First-principles data

According to revPBE, a neutral missing O atom (site 5 of 6) in MgZn2O3 [P3m1, no. 156] (36-atom cell) has a calculated widest gap near the Fermi level of 1.877 eV and a calculated gap between filled and empty levels of 1.877 eV. As measured, MgZn2O3 (alloy, P63mc) has a band gap of 3.99 eV (film, optical transmission).
According to r2SCAN, Ga substituting for B in Sc3BIn [R-3m] (1 in 7) has a lattice constant a of 6.692 Å, a lattice constant c of 8.184 Å, a mean distance from the doped site to its 6 nearest neighbours of 2.549 Å and a change in volume per atom of 3.154 %.